Simulation summary

Within WC, a 2D slab of InGaSe2 (indium gallium selenide) is found to have a lowest optical phonon at the zone centre (negative if imaginary) of 43.50 cm⁻¹.
Within r2SCAN+rVV10, Ni3Sn [Fm-3m] is found to have a density of states within about 0.2 eV of the Fermi level of 0.702 states/eV per atom and a mean Fermi velocity of 4.738 10⁵ m/s.
CsBaInP2 (cesium barium indium phosphide) [P-4m2, No. 115] (constrained to the RbBaInP2 lattice) was studied in DFT (LDA), where its computed band gap equals 0.00 eV.
Within DFT (LDA), BaSrZr2O6 (barium strontium zirconium oxide) [Fm-3m, No. 225] is found to have an electron effective mass of 0.47 m_e.
Within DFT-PBEsol, nitratine (sodium nitrate) [R-3c, No. 167] (biaxially strained by +2.4% in the (0001) plane) (remark: without LO-TO splitting) is found to have a highest zone-center phonon of 1408 cm-1. As measured, NaNO3 (R-3c) has a highest zone-centre phonon of 1384 cm⁻¹ (powder, film, micro-Raman).
A 2D slab of W2SSe3 (+3% in-plane uniaxial strain perpendicular to the shortest lattice vector) was studied in DFT-r2SCAN (remark: doubtful), where its ionization potential equals 5.35 eV.
A 2D slab of ZrSnSe2Te2 was studied in DFT-PBEsol, where its density of states within about 0.2 eV of the Fermi level equals 0.264 states/eV per atom.
Within PET-MAD-S 1.6 (machine-learned potential), MgZn2PAs [P3m1, No. 156] is found to have a shear modulus (Hill average) of 31.85 GPa, a Young's modulus (Hill average) of 83.27 GPa, an elastic constant C11 of 136.5 GPa, an elastic constant C12 of 54.64 GPa, an elastic constant C13 of 35.45 GPa and an elastic constant C33 of 126.4 GPa.
A 2D slab of zirconium molybdate (ZrMo2O8) was studied in DFT (LDA) (remark: doubtful), where its hole mass (harmonic mean over directions) equals 5.491 m_e.
Li5Cl4Br [I4/mmm, No. 139] (at a pressure of 4 GPa) was studied in PW91 (remark: doubtful), where its electron effective mass equals 0.46 m_e.
WMoSe4 (tungsten molybdenum selenide) [P-3m1, No. 164] (at a pressure of 6 GPa) was studied in rev-vdW-DF2, where its lattice constant a equals 3.243 Å, its lattice constant c equals 24.68 Å, its density equals 8.801 g/cm³, its mean distance to the nearest neighbour equals 2.521 Å, its shortest distance from Mo to its first shell of neighbours equals 2.517 Å and its longest distance from Mo to its first shell of neighbours equals 2.517 Å.
NiSbP [P2_13, No. 198] was studied in DFT-PBE, where its formation energy equals -0.24 eV/atom.
Within r2SCAN+rVV10, CdPbSe2 (cadmium lead selenide) [P4mm, No. 99] (at a pressure of 2 GPa) is found to have a computed band gap of 0.00 eV.
Fe3Co [Cmmm] was studied in DFT-PBE, where its density of states within about 0.2 eV of the Fermi level equals 1.006 states/eV per atom, its mean Fermi velocity equals 3.109 10⁵ m/s, its spin polarisation near the Fermi level equals 1.16 % and its largest spin moment on one atom equals 2.343 μB.
Within DFT (LDA), SnZnO2 (tin zinc oxide) [P4/nmm, No. 129] is found to have a formation energy of -1.30 eV/atom.
W4Se5Te3 [P3m1] (on the lattice of Pt4Se5Te3) was studied in DFT-r2SCAN, where its density of states within about 0.4 eV of the Fermi level equals 0.947 states/eV per atom.
KAsGeO [R3m, No. 160] was studied in DFT-r2SCAN, where its volume equals 32.6 Å³/atom.
GaAlAsSb [I212121] was studied in PET-OMAD-S (machine-learned potential), where its volume equals 25.6 Å³/atom.
ZrS2 [Pca21] was studied in PET-OMAD-S (machine-learned potential), where its volume equals 19.5 Å³/atom.
CdI2-type hafnium diselenide (biaxially strained by -1.5% in the (0001) plane) was studied in PET-OMat-S+D3(BJ) (machine-learned potential) (remark: without LO-TO splitting), where its highest zone-center phonon equals 226 cm-1.
Within PET-MAD-S 1.6 (machine-learned potential), m-zirconium dioxide (biaxially strained by -1.6% in the (100) plane) is found to have a volume of 11.6 Å³/atom. Experimentally, unstrained ZrO2 (P21/c) has a volume of 11.70 Å³/atom (diffraction).
Within DFT (LDA), WMoS2Se2 [P-6m2] (remark: doubtful: it includes the strain energy of another functional's geometry) is found to have a formation energy of -0.86 eV/atom.
Within SevenNet-0 (machine-learned potential), Cu2AuAg [Pmm2] is found to have a bulk modulus of 117 GPa.
strontium subnitride (Sr2N) [R-3m, No. 166] ([0001] axis strained uniaxially by +0.8%) was studied in PET-OMAD-S (machine-learned potential), where its lowest optical phonon at the zone centre (negative if imaginary) equals 104.3 cm⁻¹.
Within PET-OMat-S (machine-learned potential), orthorhombic chromium vanadate [Cmcm, No. 63] (biaxially strained by +0.8% in the (010) plane) (remark: not the ground state) is found to have an energy relative to the unstrained cell of 1.002 meV/atom and a mean in-plane stress, positive in tension of 1.619 GPa.
Within DFT-PBE, NiPO3 [C2/m, No. 12] (remark: doubtful: it includes the strain energy of another functional's geometry) is found to have a formation energy of -1.35 eV/atom.
Within DFT-PBEsol, YLuZr2O7 (yttrium lutetium zirconium oxide) [Imma, No. 74] (constrained to the LaLuZr2O7 lattice) is found to have a mean distance to the nearest neighbour of 2.144 Å and a mean distance from the Y site to its 8 nearest neighbours of 2.464 Å.
Within MACE-MPA-0 (machine-learned potential), Nd2HgSnO6 (neodymium mercury tin oxide) [P4/mmm, No. 123] is found to have a lowest optical phonon at the zone centre (negative if imaginary) of -256.2 cm⁻¹.
In5AlPSb5 [Cm, No. 8] ([100] axis strained uniaxially by +2%) was studied in MACE-MPA-0 (machine-learned potential), where its volume equals 33.4 Å³/atom.
Within DFT-PBEsol, a sheet of FeBr2 is found to have a magnetic moment of 1.33 μB/atom.
Within SevenNet-l3i5 (machine-learned potential), CuZnO2 [P-4m2] (remark: without LO-TO splitting) is found to have a highest zone-center phonon of 439 cm-1.
KAlSiO4 [P31c, No. 159] (biaxially strained by -3% in the (0001) plane, cell otherwise fixed) was studied in HSE06@PBE, where its computed smallest direct gap equals 6.554 eV.